First-principles data

GW (G0W0@PBEsol) gives BiSbSe2Te in R3m a calculated smallest direct gap of 0.575 eV. Experimentally, BiSbSe2Te (tetradymite solid solution, R-3m) has a band gap of 0.3 eV (77 K, scanning tunneling spectroscopy).

PBEsol gives beta-SbO2 in C2/c an average volume per atom of 13 A^3/atom. In the lab, it shows a volume of 12.66 Å³/atom (diffraction).

PBEsol gives KH in Fm-3m (remark: doubtful; without LO-TO splitting) a highest optical phonon frequency at Γ of 470 cm-1.

LDA gives barium diiodide in P-3m1 an average volume per atom of 47 A^3/atom. In the lab, BaI2 (Pnma) shows a volume of 42.18 Å³/atom (diffraction).